First-principles data

[DFT-PBEsol] ordered Ta0.75Nb0.25 in Fm-3m, neutral point defect v_Ta (next to 4 Nb and 4 Ta), Ta-rich environment, 32 atoms per supercell: formation energy E_f = 2.83 eV
[vdW-DF-C09] Hf2ZrTi2N5 in Imm2 (remark: doubtful: it includes the strain energy of another functional's geometry): E_form = -2.21 eV atom⁻¹
[DFT-PBEsol] Co3S4 in I4_1/amd, neutral point defect S_i, simulation box of 28 atoms: near-Fermi-level density of states (DOS, window half-width ≈ 0.4 eV) = 0.527 states/eV per atom
[SevenNet-l3i5 (machine-learned potential)] MnFe3Co4P4 in Pm: incompressibility = 144 GPa
[DFT (LDA)] TaTi2C2Si in P-6m2: near-Fermi-level density of states (DOS, window half-width ≈ 0.4 eV) = 0.354 states/eV per atom
[BLYP] Ga3Al2P4As in R3m: harmonic average of the effective mass of holes over crystal directions = 0.226 m0
[DFT-r2SCAN] Al2O3 in R-3, point defect P_O, 1-in-24 replacement: total magnetization of the cell = 0.999 Bohr magnetons, largest local magnetic moment (spin contribution) = 0.355 Bohr magnetons
[DFT (LDA)] Co2GaAl2 in P3m1, Si substituting for Al (6-fold site), 1 in 12: near-Fermi-level density of states (DOS, window half-width ≈ 0.4 eV) = 0.700 states/eV per atom
[DFT-PBEsol] Fe3Ni2 in I4/mmm: near-Fermi-level density of states (DOS, window half-width ≈ 0.2 eV) = 0.660 states/eV per atom, spin polarisation of the electronic states near the Fermi level = -34.91 %, largest local magnetic moment (spin contribution) = 2.632 Bohr magnetons [experimental value: Fe0.6Ni0.4 (alloy, Fm-3m): ordered moment 2.44 μB (polycrystal, for Fe, 298 K, disordered, neutron scattering)]
[DFT-PBEsol] InGa2Al3N6 in Cm, neutral point defect v_N (site 2 of 6), simulation box of 36 atoms: mean outward displacement of first-shell atoms from the defect site = -0.020 Å, largest displacement of a host atom = 0.160 Å
[DFT-PBE] Ti6NbN7 in R-3m, point defect C_N (site 1 of 4), 4.76% C doping: near-Fermi-level density of states (DOS, window half-width ≈ 0.4 eV) = 0.427 states/eV per atom
[DFT-PBEsol] CdZnNF in P3m1, (11-20) surface, 8.5 Å film: surface energy per unit area = 0.67 J/m2
[DFT-PBE] Cd3ZnSe2Te2 in P3m1, (11-20) facet, 8.9 Å thick film: mean NN distance = 2.628 Å, film thickness measured between the outermost atomic centers = 7.617 Å, minimum interatomic distance = 2.401 Å
[DFT (LDA)] TiNiSi2 in Pmmn, (100) surface, 7.7 Å film (remark: doubtful: it includes the strain energy of another functional's geometry): surface energy per unit area = 1.62 J/m2
[DFT-PBEsol] CoNi3Pd4 in R-3m: near-Fermi-level density of states (DOS, window half-width ≈ 0.4 eV) = 1.407 states/eV per atom, spin polarisation of the electronic states near the Fermi level = -64.86 %, largest local magnetic moment (spin contribution) = 1.976 Bohr magnetons, alloy formation enthalpy from the R-3m parent compounds CoPd and NiPd = 3.070 meV/atom
[DFT-PBE] beta-Sn3N4, (0001) facet, 3.5 Å thick film: VBM depth below vacuum = 6.06 eV [experimental value: Sn3N4 (Fd-3m): ionisation energy 5.9 eV (film)]